Simulation summary

At the DFT (r2SCAN) level, Al1 Ba2 F7 [P4_2/m] shows an atomic volume of 17 Å³/atom.
According to DFT (r2SCAN), Br1 Ca2 N1 [R-3m] has an atomic volume of 20 Å³/atom.
According to DFT (r2SCAN), Co5 Cs3 Fe2 Se10 [I-4m2] has an atomic volume of 26 Å³/atom.
According to DFT (PBE), Al1 Co2 Mn1 [Fm-3m] has an atomic volume of 12 Å³/atom.
According to DFT (r2SCAN), Ba2ZnWO6 [Fm-3m] has an atomic volume of 13 Å³/atom. In the lab, it shows a volume of 13.37 Å³/atom (diffraction).
According to DFT (PBE), Ge1 Mn2 Ni3 [I4/mmm] has an atomic volume of 12 Å³/atom.
According to DFT (r2SCAN), Th2Co15Br2 [P-3] has an atomic volume of 16 Å³/atom.
According to DFT (PBE), Br2 Co15 La2 [P-3] has an atomic volume of 17 Å³/atom.
At the DFT (r2SCAN) level, Cr4 O1 [C222] shows an atomic volume of 12 Å³/atom.
According to DFT (r2SCAN), B1 Hf2 P1 [P6_3/mmc] has an atomic volume of 16 Å³/atom.
At the DFT (r2SCAN) level, Fe4 Sn3 Ti3 V2 [P-3m1] shows an atomic volume of 15 Å³/atom.
At the DFT (r2SCAN) level, cubic AlV2O4 shows an atomic volume of 10 Å³/atom. In experiments on it, the volume is 9.82 Å³/atom (diffraction).
At the DFT (r2SCAN) level, F1 La1 Mn1 Si1 [P4/nbm] shows an atomic volume of 18 Å³/atom.
At the DFT (r2SCAN) level, B1 Co2 [I4/mcm] shows an atomic volume of 9 Å³/atom. In the lab, it shows a volume of 8.85 Å³/atom (diffraction).
At the DFT (r2SCAN) level, infinite-layer SrCuO2 [P4/mmm] shows an atomic volume of 13 Å³/atom.
At the DFT (r2SCAN) level, As2 Ba1 Fe2 [I4/mmm] shows an atomic volume of 22 Å³/atom. In experiments on it, the volume is 20.43 Å³/atom (293 K, diffraction).